tetragonal YTiN in P4/nmm, #129 / MACE-MPA-0 (machine-learned potential) / lowest optical-branch frequency at the BZ center (negative for an imaginary mode) 140.1 1/cm
tetragonal LuCuOTe in P4/nmm, #129 / GGA-PBEsol (remark: without LO-TO splitting) / highest-frequency Γ mode without LO–TO splitting 513 1/cm
tetragonal Sr3Sc2O5S in P4/mmm, #123 / GGA-PBEsol (remark: doubtful) / hole conductivity effective mass (directional harmonic mean) 0.943 mₑ
tetragonal Mg4RhAg in P4/mmm, #123, pressurized to 4.5 GPa / PBEsol+SOC / density of states within about 0.2 eV of the Fermi energy 0.281 states/eV per atom
trigonal Zr2SnPtSe8 in P3m1, #156, (0001)-plane biaxial strain: +1% / r2SCAN+D3(BJ) / volume per atom 24.9 A^3/atom
ScVB4 in P6/mmm / r²SCAN / bulk elastic modulus 239 GPa
HfPbSe3Te in P3m1, +2.4% biaxial strain in the (0001) plane / r2SCAN+D3(BJ) / volume per atom 28.7 A^3/atom
ZnSnSb2 in I-42d, -3% uniaxial strain along [110] / HSE / computed minimum direct band gap 0.362 eV [expt.: unstrained ZnSnSb2 (I-42d): band gap = 0.4 eV]
ScGaAl in Pmma / HSE / lowest optical-branch frequency at the BZ center (negative for an imaginary mode) 73.01 1/cm
orthorhombic ZnHg2Te3 in I2_12_12_1, #24 / GGA-PBEsol / volume per atom 28.7 A^3/atom
Ca2Zn2SiGe in P-6m2 / r²SCAN / lowest optical-branch frequency at the BZ center (negative for an imaginary mode) 79.63 1/cm
monoclinic AgCuCdGeSe2S2 in C2, #5 / HSE / computed electronic band gap 1.13 eV
monoclinic Ag3AlGa2O6 in C2/m, #12, +2% strain along [001], no Poisson relaxation / GGA-PBEsol / computed electronic band gap 0.83 eV
tetragonal HfGa2Al3 in P-4m2, #115 / HSE / ΔHf -0.24 eV per atom
hexagonal La2InN in P6_3/mmc, #194 / r²SCAN / density of states within about 0.2 eV of the Fermi energy 1.093 states/eV per atom
D019 Ni3In, under uniaxial strain of -1.6% in the [1-100] direction / r²SCAN / computed electronic band gap 0.00 eV [expt.: unstrained Ni3In (P63/mmc): band gap = 0 eV (a metal, no gap)]
6H-SiC, +1% (10-10) biaxial strain, out-of-plane dimension fixed / r²SCAN / lowest optical-branch frequency at the BZ center (negative for an imaginary mode) 145.7 1/cm / mean electronic dielectric constant ε∞ 6.663 / polarization-averaged long-wavelength refractive index 2.581 [expt.: unstrained SiC (6H, P63mc): electronic permittivity = 6.52; unstrained SiC (α, 6H, P63mc): refractive index = 2.67]
rhombohedral FeInF6 in R-3, #148 / r²SCAN (remark: not the ground state; without LO-TO splitting) / highest-frequency Γ mode without LO–TO splitting 612 1/cm
cubic CsTaF6 in Fm-3m, #225 / GGA-PBEsol (remark: doubtful) / effective mass of electrons 7.20 mₑ
MgLa2Y in P4/mmm / OFR2 / computed electronic band gap 0.00 eV
trigonal ordered PtS0.6SeTe0.4 in P3m1, #156, pressurized to 2 GPa / HSE06+D3(BJ) / density of states within about 0.4 eV of the Fermi energy 0.199 states/eV per atom
tetragonal CaCuSi3 in I4mm, #107 / r2SCAN+SOC / volume per atom 16.8 A^3/atom
monoclinic FeB2O4 in C2/c, #15 / GGA-PBEsol (remark: not the ground state; doubtful: the gap is so narrow that the bands may be crossed or inverted) / computed electronic band gap 0.05 eV
trigonal TiSnTe4 in P3m1, #156, (0001)-plane biaxial strain: +1.5% / HSE / density of states within about 0.2 eV of the Fermi energy 0.212 states/eV per atom